Simulation summary

We ran HSE06 on Ba3Hg3Sb4 (space group I-43d, #220) and found that its theoretical least direct gap is 0.46 eV. When infinite-layer CaCuO2 (start: r²SCAN) is calculated with spin-polarised G0W0@r²SCAN, the margin from the conduction edge up to the lowest empty d level by G0W0 from r2SCAN is 0.00 eV. When Bi2Nb3Te5 (space group I-43m, #217) is calculated with r²SCAN+rVV10, the density is 8.98 g/cm³, the energy above competing phases is 23 meV/atom and the cohesive energy is 4.21 eV/atom. When LiCaBr3Cl2 (space group Pnma) is calculated with HSEsol, the theoretical least direct gap is 2.89 eV, the theoretical band gap with spin-orbit coupling is 2.85 eV, the density is 3.08 g/cm³ and the energy above competing phases is 49 meV/atom. We ran r2SCAN on Pt3GeO8 (space group P2/m) (temperature: 300) and found that its lattice thermal conductivity along c at 300 K by the Boltzmann equation in r2SCAN is 37.18 W/(m K). We ran HSE06 on SrZnTaN3 (space group Cc, #9) and found that its electronic permittivity is 5.23, its lowest optical vibration at Γ is 102 cm⁻¹ and its highest vibration at Γ, with the longitudinal shift is 895 cm⁻¹. We ran r2SCAN on the (0001) surface of Ba3Ir2O9 (space group R3m, #160) and found that its surface energy is 0.43 J/m². When molybdenum ditelluride (space group P6_3/mmc, #194) is calculated with r²SCAN+rVV10, the lattice thermal conductivity along a at 300 K by the Boltzmann equation in r2SCAN is 26.17 W/(m K), the lattice thermal conductivity along b at 300 K by the Boltzmann equation in r2SCAN is 26.17 W/(m K), the lattice thermal conductivity along c at 300 K by the Boltzmann equation in r2SCAN is 2.42 W/(m K), the free path beyond which half of the heat is carried at 300 K by the Boltzmann equation in r2SCAN is 99.4 nm, the mean lattice thermal conductivity with one isotope of each element at 300 K by the Boltzmann equation in r2SCAN is 19.52 W/(m K) and the share of the heat-carrying phonons' scattering that is by four-phonon collisions at 300 K by the Boltzmann equation in r2SCAN is 3.0 %. Measurements on it find a thermal conductivity of 19 W/(m K) (single crystal, in the basal plane, 300 K, beam-offset TDTR) and a thermal conductivity of 2.5 W/(m K) (single crystal, along c, 300 K, TDTR). We ran DD-r²SCANH with spin-orbit coupling on InAlN2 (space group I-42d, #122) and found that its theoretical band gap is 2.99 eV. Measurements on Al0.5In0.5N (alloy, wurtzite, P63mc) find an optical gap of 2.56 eV (film, sputtered on sapphire, degenerate n-type 10^20-10^21 cm-3, Burstein-Moss shifted). When Cs6Cr7Te10 (space group Amm2, #38) (temperature: 300) is calculated with r2SCAN, the share of the heat-carrying phonons' scattering that is by four-phonon collisions at 300 K by the Boltzmann equation in r2SCAN is 15.6 % and the free path beyond which half of the heat is carried at 300 K by the Boltzmann equation in r2SCAN is 9.5 nm. When HfTa2ReOsB2 (space group Amm2, #38) is calculated with r2SCAN, the density is 16.63 g/cm³, the cohesive energy is 7.90 eV/atom and the states at Fermi level is 0.242 per eV per atom. When ScZr6NbN8 (space group Fm-3m, #225) is calculated with PBEsol, the magnetic moment is 0.00 μB per atom.